compound, symmetry, system, experiment, method, remark, result
tetragonal HgRbF, "P4/nmm, no. 129", -, -, LMBJ, -, electron effective mass m* 0.25 m₀
VInO₄-III, -, -, -, AM05, doubtful: it includes the strain energy of another functional's geometry, formation energy -2.14 eV atom⁻¹
Cu2AgB, R3m, -, -, PBEsol, -, lowest Γ-point phonon frequency excluding acoustic modes (imaginary reported as negative) 69.06 cm^-1
orthorhombic VScO₄, "Cmcm, no. 63", -, VScO4 (I41/amd): volume = 11.72 Å³/atom (diffraction), vdW-DF3-opt1, -, cell volume per atom 12.8 Å³ per atom
rhombohedral ordered Mg₀.₄Zn₀.₆S₀.₂Te₀.₈, "R3m, no. 160", -, -, PBEsol, -, hole effective mass m_h* harmonically averaged over directions 0.274 m₀; VRH shear modulus G 16.79 GPa; Young's modulus (Voigt–Reuss–Hill average) 44.85 GPa; elastic stiffness c11 69.98 GPa; elastic stiffness c12 32.13 GPa
trigonal MgLiKTe₂, "P3m1, no. 156", -, -, PBEsol, -, formation energy -1.00 eV atom⁻¹
Al5B2P2As5, R3m, -, -, r²SCAN, -, cell volume per atom 19.6 Å³ per atom
cubic AuSr₂P, "Fm-3m, no. 225", -, -, PBEsol, -, cell volume per atom 25.4 Å³ per atom
tetragonal PbSr₂O₄, "I4/mmm, no. 139", -, "PbSr2O4 (orthorhombic Pbam): band gap = 1.75 eV (powder, 300 K, UV-Vis diffuse reflectance)", PBEsol, -, theoretical E_gap 1.47 eV
monoclinic InCdMgKSe₂S₂, "C2, no. 5", -, -, HSE06, -, formation energy -1.00 eV atom⁻¹
cubic InZnCu, "F-43m, no. 216", with the lattice vectors of PtZnIn, -, r²SCAN, without LO-TO splitting, highest Γ-point phonon frequency 151 cm^-1
orthorhombic Na₃AsS₄, "Pmn2₁, no. 31", -, -, r²SCAN+D3(BJ)-ATM, -, average high-frequency dielectric constant 3.259; n_∞ (orientational average) 1.805
Ni2Al3, P63/mmc, -, -, LDA, -, DOS within ~0.2 eV of E_F 0.449 states/eV per atom
trigonal TiTaN₂, "P321, no. 150", -, -, HSEsol+SOC, -, cell volume per atom 10.6 Å³ per atom
HgSnAs2, I-42d, -, -, r²SCAN+rVV10, -, theoretical E_gap 0.00 eV
hexagonal AuCaSb, "P6₃mc, no. 186", -, -, r²SCAN, -, lowest Γ-point phonon frequency excluding acoustic modes (imaginary reported as negative) 46.13 cm^-1
Ca2SeH2, I4/mmm, -, -, BEEF-vdW, -, formation energy -1.13 eV atom⁻¹
orthorhombic ordered Zr₂Si₀.₅Ge₀.₅, "Imma, no. 74", -, -, PET-OMat-S (machine-learned potential), -, VRH shear modulus G 41.92 GPa; Young's modulus (Voigt–Reuss–Hill average) 111.7 GPa; Poisson's ratio from the Hill-averaged bulk and shear moduli 0.332; longitudinal wave velocity of the polycrystalline aggregate 5.091 km/s; transverse sound velocity v_t of the polycrystalline aggregate 2.551 km/s; Debye temperature Θ_D from the average sound velocity 313.8 K
hexagonal Al₃NiNb₂, "P6₃/mmc, no. 194", -, -, PBEsol, -, "lowest Γ-point phonon frequency excluding acoustic modes (imaginary reported as negative) 134.0 cm^-1; ρ_ab (phonon-limited, 300 K) 39.13 micro-ohm cm; e-ph resistivity at 300 K (I ∥ c) 9.486 micro-ohm cm; λ 0.127; electron mean free path at 300 K 14.49 nm"
HgN2, C2/m, -, -, r²SCAN, -, cell volume per atom 24.9 Å³ per atom
CrFe4Co, F-43m, -, -, r²SCAN+rVV10, -, net spin moment 2.55 Bohr magnetons per atom
ZnSnCl6, R-3, -, -, HSE06+BSE, -, binding energy E_b of the lowest-energy direct exciton 0.549 eV; lowest optically allowed excitonic transition energy 2.603 eV
monoclinic ordered Zr₀.₅Ti₀.₅Te₂Br₂, "C2, no. 5", -, -, rVV10, -, lowest Γ-point phonon frequency excluding acoustic modes (imaginary reported as negative) 47.32 cm^-1
FeNi2S4, C2/m, -, -, SevenNet-0 (machine-learned potential), doubtful: it relaxed to a cell whose proportions differ from the given one's by over 8%, lowest Γ-point phonon frequency excluding acoustic modes (imaginary reported as negative) 62.91 cm^-1
tetragonal In₂GeO, "I-42d, no. 122", -, -, PBEsol, -, theoretical E_gap 0.00 eV
Mo3WO12, Cm, -, -, DD-r²SCANH, -, theoretical E_gap 2.92 eV
In2IClBr4, P1, -, -, rev-vdW-DF2, -, cell volume per atom 33.0 Å³ per atom
trigonal Ga₂LaGe₂, "P-3m1, no. 164", -, -, BEEF-vdW, -, DOS within ~0.2 eV of E_F 0.376 states/eV per atom
cubic Sc₄PSe₃, "Pm-3m, no. 221", "(111) biaxial strain, ε = -2%", -, TM, -, elastic strain energy 6.774 meV/atom; ⟨σ_∥⟩ (tension positive) -2.745 GPa
Pb5SnS5Te, P3m1, "-3% biaxial strain in the (11-20) plane, other dimensions held", -, HSE06, -, DOS within ~0.4 eV of E_F 0.053 states/eV per atom
orthorhombic ScZrY₂P₂, "Immm, no. 71", "(001) biaxial strain, ε = +0.8%", -, r²SCAN, -, cell volume per atom 21.1 Å³ per atom
monoclinic AuRbCsSb, "P2₁/m, no. 11", -, -, r²SCAN+rVV10, -, formation energy -0.61 eV atom⁻¹